Formula, Space group, System, Theory, Remark, Volume [Å³/atom], experimental value
orthorhombic GeO6Pb2Zr, #38, -, GGA-PBE, -, 14.3, -
Sm-type Li, -, uniaxial [0001] strain of +2%, MEAM (force field), -, 21.5, "unstrained Li (R-3m): volume = 21.06 Å³/atom (20 K, diffraction)"
tetragonal ordered InP0.25As0.75, #121, -, PBE+D3(BJ), -, 28.0, -
α-SiZr, #62, -, GGA-PBE, -, 17.8, volume = 17.41 Å³/atom (diffraction)
tetragonal ordered Sc0.5In0.5N, #129, -, r²SCAN, -, 12.0, -
tetragonal CaO2OsSe, #123, pressure: 9 GPa, DFT-LDA, -, 14.5, -
beta-Cu2P2O7, C2/m, -, GGA-PBE, doubtful, 11.5, volume = 10.91 Å³/atom (diffraction)
rhombohedral BiIn2LaO6, #155, -, GGA-PBEsol, -, 13.9, -
monoclinic Al4MnTe8Zn, #5, "(001) biaxial strain, ε = +0.5%", MACE-MPA-0 (machine-learned potential), -, 32.2, -
orthorhombic Hg2O3Te, #28, pressure: 2 GPa, MACE-MPA-0+D3(BJ) (machine-learned potential), doubtful, 17.4, Hg2O3Te (Pma2) at ambient pressure: volume = 19.69 Å³/atom (diffraction)
orthorhombic ordered PbGe0.5Si2.5, #35, -, LAK, -, 25.8, -
hexagonal InN, #194, -, DFT-LDA, -, 12.6, InN (P63mc): volume = 15.39 Å³/atom (diffraction)